Calculated properties

(0001) D019 YAl3 surface (space group P6_3/mmc, no. 194), 4.6 Å film | DFT-r2SCAN (remark: doubtful: it includes the strain energy of another functional's geometry) | γ_surf: 1.23 J/m²
HfSnS4 (space group Imma, no. 74), V_S^{0} (next to 1 Hf and 2 Sn), 24-atom cell, from the pure elements | PET-OMat-S+D3(BJ) (machine-learned potential) | formation enthalpy: 1.66 eV
zinc-blende BP (space group F-43m, no. 216) | DFT-r2SCAN | a-axis lattice constant: 4.538 angstrom | density ρ: 2.970 g/cm3 | average distance from each atom to its closest neighbor: 1.965 angstrom | avg. distance from B to its 4 NNs: 1.965 angstrom; vs observed: a = 4.54 Å (cubic), density = 2.94 g/cm³ (zincblende)
TiMoSi2 (space group Pmn21), neutral Si vacancy (next to 3 Mo, 2 Si and 4 Ti), 32-atom cell, from the pure elements | DFT-r2SCAN (remark: doubtful: it includes the strain energy of another functional's geometry) | formation enthalpy: 2.26 eV
ilmenite-type ZnSnO3 (space group R-3), (0001) surface, 19.1 Å film | DFT-PBE | γ_surf: 0.32 J/m²
BaIn4Si3 (space group P4/mmm, no. 123), V_In^{0}, 32-atom cell, from the pure elements | PET-MAD-S 1.6 (machine-learned potential) (remark: doubtful: it relaxed to a cell whose proportions differ from the given one's by over 8%) | formation enthalpy: -0.33 eV
(100) CaBe2Ge2-type LaNi2As2 surface, 8.4 Å film | DFT-PBEsol | γ_surf: 1.16 J/m²
CaAl2PbSi (space group P3m1) | DFT-PBEsol | electronic DOS in a window of about ±0.2 eV centered on the Fermi energy: 0.258 states/eV per atom
Ti2Nb2CN3 (space group I4/mmm), Pb substituting for Nb, 1 in 8 | DFT-PBEsol | a-axis lattice constant: 4.374 angstrom | c lattice constant: 8.706 angstrom | mean dopant-site bond length (CN = 6): 2.274 angstrom | change in average atomic volume: 3.103 %
PbSnO3 (space group Cmcm, no. 63), Pb_Sn^{0}, 30-atom cell | B3LYP | calculated widest band gap in the vicinity of the Fermi level: 3.170 eV | calculated HOMO-LUMO energy gap ΔEHL: 3.170 eV; vs observed: undoped PbSnO3 (Fd-3m): band gap = 2.8 eV (powder, UV-vis diffuse reflectance)
GaTe (space group R3m), sheet, 4 layers | HSE06@PBE (remark: doubtful) | ionization potential: 4.85 eV; vs observed: GaTe (C2/m): ionisation energy = 4.95 eV
CsICl2 (space group R-3m), neutral Cl interstitial, 32-atom cell, from the pure elements | DFT-PBEsol (remark: doubtful: it includes the strain energy of another functional's geometry) | formation enthalpy: 1.18 eV
2H-SiC | DFT-PBEsol | volume: 10.4 A^3/atom; vs observed: volume = 10.34 Å³/atom (diffraction)
LuThAl6 (space group P-6m2, no. 187) | DFT (LDA) | volume: 19.3 A^3/atom
(110) Fe2Ni surface (space group Cmme, no. 67), 5.8 Å film | PET-OMat-S (machine-learned potential) (remark: doubtful: the cell's symmetry or starting geometry may have kept it from a lower structure) | γ_surf: 2.50 J/m²
Co2B (space group I4/mcm, no. 140) | DFT (LDA) | electronic DOS in a window of about ±0.2 eV centered on the Fermi energy: 1.135 states/eV per atom | DOS spin polarization near EF: -48.45 % | maximum site-projected spin moment: 0.795 Bohr magnetons; vs observed: ordered moment = 0.8 μB (tetragonal CuAl2-type, for Co)